Calculated properties

Task: estimate the DFT-r2SCAN result for CaF2-type NiSi2.
Answer: cell volume per atom 13.0 Å³/atom
In the lab, it shows a volume of 13.17 Å³/atom (diffraction).

Task: estimate the r2SCAN, against HSE06's band edges result for the point defect B_{Si} in orthorhombic BaSiN2 [Cmce, orthorhombic].
Answer: donor ionization energy 3.61 eV, acceptor ionization energy 0.85 eV and deepest defect level measured from the nearest band edge 0.85 eV

Task: estimate the DFT-r2SCAN result for monoclinic Sc3ThHfCN4 [C2/m, monoclinic].
Answer: enthalpy of formation -1.77 eV/atom

Q: What does DFT-r2SCAN give for trigonal Li2Sr2Mg2SiTeSe2 [P-3m1, trigonal]?
A: The cell volume per atom is 25.6 Å³/atom.

Task: estimate the r2SCAN+rVV10 result for a neutral Cd vacancy in rock-salt CdS [Fm-3m] (Cd-rich).
Answer: formation energy 3.22 eV

Task: estimate the rev-vdW-DF2 result for orthorhombic BaIrSn2 [Cmcm, orthorhombic].
Answer: theoretical band-gap energy 0.00 eV

Task: estimate the DFT-r2SCAN result for orthorhombic K2CdH4 [Pnma, orthorhombic].
Answer: total magnetic moment per atom 0.00 Bohr magnetons per atom

Q: What does r2SCAN+rVV10 give for the (0001) face of trigonal Ti6N7 [P-3m1, trigonal]?
A: The vacuum work function is 6.92 eV.

Q: What does DFT-r2SCAN give for monoclinic RuOF2 [C2/c, monoclinic]?
A: The total magnetic moment per atom is 0.00 Bohr magnetons per atom.

Q: What does DFT-r2SCAN give for monoclinic Al2GeO5 [C2/c, monoclinic]?
A: The modulus of rigidity is 138 GPa and the Young modulus is 347 GPa.

Task: estimate the DFT-r2SCAN result for orthorhombic IrPtB2 [Pmma, orthorhombic].
Answer: cell volume per atom 12.3 Å³/atom

Task: estimate the derived from HSE06, and from the study of self-trapping (r2SCAN+rVV10, with the carrier's self-interaction removed) result for monoclinic Mg7Zn8AlOF31 [Cm, monoclinic].
Answer: theoretical E_g − STH level depth 2.27 eV

Q: What does DFT-r2SCAN give for monoclinic MoAs2 [C2/m, monoclinic]?
A: The cell volume per atom is 17.0 Å³/atom.
When MoAs2 (C2) is measured, the volume is 16.77 Å³/atom (diffraction).

Q: What does DFT-r2SCAN give for tetragonal LiCd2AlTe4 [I-4, tetragonal]?
A: The cell volume per atom is 32.4 Å³/atom.

Q: What does r2SCAN+U+rVV10 give for the (110) surface of GaV3O8 [Cm]?
A: The E_surf is 0.85 J m⁻².

Q: What does DFT-r2SCAN give for orthorhombic Hg2CdZnS4 [P2221, orthorhombic]?
A: The modulus of rigidity is 19 GPa and the Young modulus is 52 GPa.